DFT-r2SCAN gives rhombohedral KNbO3 (R3m) an electronic dielectric constant of 4.88, a min ω_opt(Γ) of 185 cm-1 and a highest phonon frequency at Γ with the non-analytical term correction of 818 cm-1. When KNbO3 (Amm2) is measured, the electronic permittivity is 4.5 (single crystal, at 1060 nm, square of refractive index at 1.06 um).
r2SCAN+rVV10, for the best-conducting or the mean polarisation predicts that La8Mg2P3S6 (#10) has an E_pl of the lowest plasmon mode (best-conducting or average polarization) of 1.96 eV.
r2SCAN+rVV10 predicts that BaAu2SiTe4 (#23) (temperature: 300) has a r2SCAN Boltzmann-transport lattice thermal conductivity κ_l along the best-conducting direction at 300 K of 0.73 W m-1 K-1, an isotopically pure average lattice thermal conductivity at 300 K (r2SCAN, BTE) of 0.53 W m-1 K-1, a r2SCAN BTE 4ph share of heat-carrying phonon scattering at T = 300 K of 26.3 %, a cutoff MFP giving half of the total lattice thermal conductivity at 300 K by the BTE with the r2SCAN meta-GGA of 4.7 nm, a r2SCAN phonon thermal conductivity in the a direction at 300 K from Boltzmann transport theory of 0.73 W m-1 K-1 and a κ_ph(300 K) parallel to b from the Peierls–Boltzmann equation at the r²SCAN level of 0.30 W m-1 K-1.
DFT-PBEsol predicts that Ti5RhSb3 (#193) has an incompressibility of 134 GPa.
rev-vdW-DF2 predicts that SnGeSeS (Pmn21) has a total magnetic moment per atom of 0.00 μB/atom.
DFT-r2SCAN gives the (10-11) surface of YAl3Ge3 (R-3) a work function of 4.30 eV.
DFT-HSE06 predicts that HgGa4As4Te (#1) has a calculated smallest direct gap of 0.88 eV.
DFT-r2SCAN predicts that the (01-12) W5B4C3 surface (#160) has a surface energy σ of 3.30 J/m².
linear response in r2SCAN gives Na4B5C5 (#8) an electron-phonon coupling constant λ of 1.20.
a learned potential, on a structure that the potential relaxed and DFT didn't gives magnesium indium sulfide (#10) a mean atomic volume of the structure optimised with a machine-learned potential and not with DFT of 20.55 Å^3/atom, a MLFF formation energy E_form of the MLFF-optimised structure without DFT re-optimisation of -0.963 eV/atom and a machine-learned force field energy above the hull of competing phases (MLFF-optimised geometry, not optimised by DFT) of 81 meV per atom. In the lab, MgIn2S4 (Fd-3m) shows a volume of 21.80 Å³/atom (diffraction).
DFT-HSE06 predicts that ScMo(BO3)2 (#148) has a max. atomic moment of 1.79 μB, a μ_0M_s of 0.00 T and a min(E_non-FM) − E_FM of -7 meV per magnetic atom.
r2SCAN+U gives AlV(BO3)2 (R-3) an incompressibility of 216 GPa.
DFT-r2SCAN gives the (001) Be2SiS4 surface (#82) a surface energy σ of 0.78 J/m².
DFT-HSE06 predicts that beryllium phosphide (#72) has a hole Fermi surface complexity factor (HSE06) of 0.9, a smallest eigenvalue of the HSE06 hole effective mass tensor of 0.25 mₑ, a largest principal hole effective mass (HSE06) of 0.32 mₑ, a smallest HSE06-calculated vertical energy distance from the hole band to the next band near the VB edge of 0.39 eV, an assured hole complexity factor calculated with the HSE06 hybrid functional of 0.9 and an assured HSE06 hole DOS effective mass of 0.25 mₑ.
r2SCAN+rVV10 predicts that Cs2GeICl3 (Pnma) has a total magnetic moment per atom of 0.00 μB/atom.
DFT-r2SCAN predicts that Ta4WGa3C (P6322) has an E_form of -0.40 eV/atom.
r2SCAN with the gap of HSE06, with independent particles gives Hf2NiPdGe2 (#115) a k_film(365 nm) of 2.41 and a film n at 365 nm of 4.17.
DFT-r2SCAN predicts that AlGeBO5 (#58) (temperature: 300) has a c-axis lattice thermal conductivity at 300 K from the Boltzmann transport equation with r2SCAN of 23.11 W m-1 K-1.
r2SCAN with independent particles and r2SCANh's gap, where absorption reaches 1 per μm predicts that Mo4SiO8 (F-43m) (gap: own, wavelength: 589, thickness: 500) (remark: by direct transitions alone, 0.30 eV above the indirect gap) has an E(α = 1 μm⁻¹) of 2.14 eV.
r2SCAN+U gives Ti5Ge3O16 (P-4m2) an E_form of -2.74 eV/atom.
r2SCAN+rVV10 predicts that rock-salt ScSb (Fm-3m) has an E_form of -1.13 eV/atom. When it is measured, the formation enthalpy is -224 kJ/mol, or -1.161 eV/atom (298 K, direct synthesis calorimetry).
DFT-r2SCAN gives the (100) CrVON surface (#25) a work function of 3.22 eV.
rev-vdW-DF2 gives CAsOF7 (P-1) a mean atomic volume of 13.8 Å^3/atom.
DFT-r2SCAN predicts that the (302) CdTeSe surface (#198) has a surface energy σ of 0.30 J/m².
r2SCAN+U gives Na5Mn2AlF12 (#2) a mean atomic volume of 12.2 Å^3/atom.
DFT-r2SCAN gives Ti2NiB2 (#65) a mean atomic volume of 10.5 Å^3/atom.
DFT-r2SCAN gives the (221) surface of Ca3AlN (Pm-3m) a surface energy σ of 0.73 J/m².
r2SCAN+rVV10 gives TiNb2As2Te2 (P-3m1) a calculated energy gap of 0.00 eV.
DFT-r2SCAN predicts that Pb3In2S6 (#12) (remark: without LO-TO splitting) has a highest phonon wavenumber at q = 0 (without LO–TO splitting) of 282 cm-1.
DFT-r2SCAN predicts that Ba2Mg3F10 (#12) (temperature: 300) has a lattice thermal conductivity along the most conductive direction at 300 K (r2SCAN) of 1.90 W m-1 K-1, an isotopically pure average lattice thermal conductivity at 300 K (r2SCAN, BTE) of 1.72 W m-1 K-1, a r2SCAN BTE 4ph share of heat-carrying phonon scattering at T = 300 K of 16.0 %, a cutoff MFP giving half of the total lattice thermal conductivity at 300 K by the BTE with the r2SCAN meta-GGA of 10.8 nm, a r2SCAN phonon thermal conductivity in the a direction at 300 K from Boltzmann transport theory of 1.82 W m-1 K-1 and a κ_ph(300 K) parallel to b from the Peierls–Boltzmann equation at the r²SCAN level of 1.90 W m-1 K-1.
DFT-r2SCAN predicts that the (0001) Hf2TiPt3Zn3 surface (#194) has a surface energy σ of 1.43 J/m².
DFT-r2SCAN predicts that the (11-20) surface of Sr2CaOs9Pt3Sb36 (P-3) (remark: may be polar) has a surface energy σ of 1.12 J/m².